Calculated properties

Q: What does HISS+SOC give for SnAg4Mg in F-43m?
A: The density of states within about 0.2 eV of the Fermi level is 0.147 states/eV per atom.

Q: What does DFT-PBEsol give for TiSiC2 in P-4m2 (at 5 GPa)?
A: The lowest optical phonon at the zone centre (negative if imaginary) is 252.5 cm⁻¹, the mean lattice thermal conductivity at 300 K is 76.53 W/(m K), the lattice thermal conductivity across the c axis at 300 K is 93.65 W/(m K) and the mean lattice thermal conductivity at 300 K with a single isotope of each element is 82.32 W/(m K).

Task: estimate the MACE-MPA-0+D3(BJ) (machine-learned potential) result for MnPbBr2I2 in C2/m.
Answer: formation energy -1.01 eV/atom

Task: estimate the DFT-PBEsol result for Mn3Si in Pm-3m (remark: without LO-TO splitting).
Answer: highest zone-center phonon frequency 376 cm-1

Task: estimate the PET-MAD-S 1.6 (machine-learned potential) result for SnPb4S4Se in R-3m (+1% biaxial strain in the (0001) plane).
Answer: energy relative to the unstrained cell 1.176 meV/atom and mean in-plane stress, positive in tension 0.698 GPa

Task: estimate the DFT (r2SCAN) result for ordered Mo2Sn0.5Ge0.5C in P-6m2.
Answer: density of states within about 0.2 eV of the Fermi level 0.553 states/eV per atom

Q: What does DFT-PBEsol give for AlCo3V2 in P4/mmm?
A: The volume is 11.6 Å³/atom.

Q: What does DFT (r2SCAN) give for RuW2Ta in C2/m?
A: The density of states within about 0.2 eV of the Fermi level is 0.698 states/eV per atom, the mean Fermi velocity is 5.028 10⁵ m/s, the Drude plasma energy (mean over directions) is 6.156 eV and the resistivity times mean free path, ρλ (mean over directions) is 7.986 10⁻¹⁶ Ω m².

Task: estimate the revTPSS result for Cu6ScY in P4/mmm.
Answer: formation energy -0.07 eV/atom

Task: estimate the hybrid DFT (HSE06) result for IrVHf2O8 in Cmm2.
Answer: theoretical smallest direct gap 1.163 eV

Q: What does DFT (LDA) give for Cs4ZnP2 in R-3m?
A: The elastic Debye temperature is 130.3 K.

Q: What does PET-OMAD-S (machine-learned potential) give for thortveitite-type In2Ge2O7 in C2/m (+1.5% biaxial strain in the (001) plane)?
A: The volume is 13.2 Å³/atom.
Measurements on unstrained In2Ge2O7 (C2/m) find a volume of 12.54 Å³/atom (diffraction).